Computed values

Within HSE, the C_N defect (site 3 of 4) in InN6Sc5 in No. 10 (1-in-12 replacement) is found to have a calculated largest gap near E_F of 0.932 eV and a calculated occupied-unoccupied gap of 0.000 eV.
Within Stillinger-Weber (force field), a 2D sheet of SSe5W3 (remark: doubtful: the cell and its end members may not have kept one structure) is found to have a mixing energy relative to isostructural WSe2 and WS2 sheets of 4.841 meV per atom.
Within LDA, a (100)-oriented polar orthorhombic O2Zr surface (10.6 Å slab) (remark: doubtful) is found to have an ionisation energy of 7.73 eV.
Within WC, a (010)-oriented CN2Ta3 surface in No. 38 (4.6 Å slab) (remark: doubtful: it includes the strain energy of another functional's geometry) is found to have a surface energy γ of 3.67 J m-2.
PdAuPb4 in I422 was studied in r²SCAN, where its crystal density equals 12.54 g/cm³, its mean nearest-neighbour (NN) spacing equals 3.017 Å, its lattice parameter along the a axis equals 7.139 Å, its length of lattice vector c equals 5.883 Å, its average distance from Pd to its 10 nearest neighbors equals 3.032 Å and its average distance from Au to its 10 nearest neighbors equals 3.032 Å.
Within SevenNet-0 (machine-learned potential), the S_N defect (site 3 of 4) in In3N7Sc4 in No. 12 (1-in-14 replacement) is found to have a substitutional energy of 0.94 eV.
Within MS2, the neutral V_Si defect in C7Si in No. 111 (biaxially strained by -1% in the (001) plane, cell of 32 atoms) is found to have a total spin magnetic moment of the cell of 2 μ_B and a largest local magnetic moment (spin contribution) of 0.180 μ_B.
A (0001) surface slab of AuMg3 (about 13 Å thick, with mercury in place of the outermost magnesium) was studied in GGA-PBE, where its N(E) within ~0.2 eV of E_F equals 0.429 states/eV per atom.
A sheet of PbBr2 in Cmce (3 layers) was studied in rev-vdW-DF2, where its mean nearest-neighbour (NN) spacing equals 3.053 Å, its distance between the outermost atomic planes equals 16.58 Å and its mean layer spacing equals 6.580 Å.
Measurements on bulk BP (zinc blende, F-43m) find a band gap of 2.0 eV. Within MS2, a 2D sheet of BP in No. 194 (1 ML) is found to have a calculated band-gap energy of 1.23 eV.
Within PW91, the N_O defect (site 2 of 2) in O2Si in No. 182 (1-in-24 replacement) is found to have a total spin magnetic moment of the cell of 1 μ_B and a largest local magnetic moment (spin contribution) of 0.508 μ_B.
Within HSE06@PBE, the Cl_O defect in calcite BLuO3 in No. 167 (16.7% Cl doping) is found to have a calculated largest gap near E_F of 3.170 eV, a calculated occupied-unoccupied gap of 1.689 eV, a total spin magnetic moment of the cell of 1 μ_B and a largest local magnetic moment (spin contribution) of 0.099 μ_B.
Within r²SCAN, As5In6Sb in No. 6 is found to have a lattice parameter along the a axis of 7.577 Å, a lattice constant b of 4.373 Å and a length of lattice vector c of 10.72 Å.
The neutral V_C defect (site 4 of 5) in C5Si4Sn in No. 160 (40-atom cell, chemical potentials of the pure elements) was studied in GGA-PBE, where its E_form equals 2.95 eV.
Measurements on bulk Ag2O (Pn-3m) find a band gap of 1.2 eV. Within PBE+D3(BJ), a (111)-oriented cuprite-type Ag2O surface (5.6 Å slab) is found to have a calculated band-gap energy of 0.67 eV.
A 2D sheet of NbS8Ta3 was studied in r²SCAN, where its mean nearest-neighbour (NN) spacing equals 2.469 Å, its distance between the outermost atomic planes equals 3.127 Å, its lattice parameter along the a axis equals 6.688 Å, its average distance from Ta to its 6 nearest neighbors equals 2.474 Å and its average distance from Nb to its 6 nearest neighbors equals 2.479 Å.
a (010)-oriented In3PSb2 surface in No. 44 (20.1 Å slab) was studied in GGA-PBEsol, where its EA equals 4.37 eV.
Experiment gives bulk GeMgP2 (sphalerite, F-43m) a band gap of 2.0 eV. a (110)-oriented chalcopyrite GeMgP2 surface (6.1 Å slab) was studied in r²SCAN, where its calculated band-gap energy equals 0.78 eV.
BrIIn2 in No. 12 was studied in GGA-PBEsol, where its crystal density equals 5.556 g/cm³, its mean nearest-neighbour (NN) spacing equals 3.102 Å, its lattice parameter along the a axis equals 15.34 Å, its lattice constant b equals 4.595 Å, its length of lattice vector c equals 9.207 Å and its conventional-cell β equals 126.5 deg.
PbFCl-type PrOCl in P4/nmm was studied in RPBE+D3(BJ), where its largest local magnetic moment (spin contribution) equals 2.207 μ_B.
Measurements on Cl2Co (R-3m) find a band gap of 3.9 eV (film, 1 layer, scanning tunnelling spectroscopy at low temperature). A 2D sheet of CdCl2-type Cl2Co in No. 166 (5-layer-thick film) was studied in r2SCAN+rVV10, where its calculated band-gap energy equals 1.52 eV.
The neutral V_Hf defect in rocksalt HfN (N-rich environment, 32 atoms per supercell) was studied in GGA-PBE (remark: doubtful: it includes the strain energy of another functional's geometry), where its E_form equals -2.04 eV.
The neutral V_P defect in Al2AsP in No. 115 (32-atom cell, chemical potentials of the pure elements) was studied in PET-OMat-S (machine-learned potential), where its E_form equals 3.91 eV.
As2Ga3Sb in No. 119 was studied in r²SCAN (remark: doubtful: it includes the strain energy of another functional's geometry), where its E_f equals -0.35 eV per atom.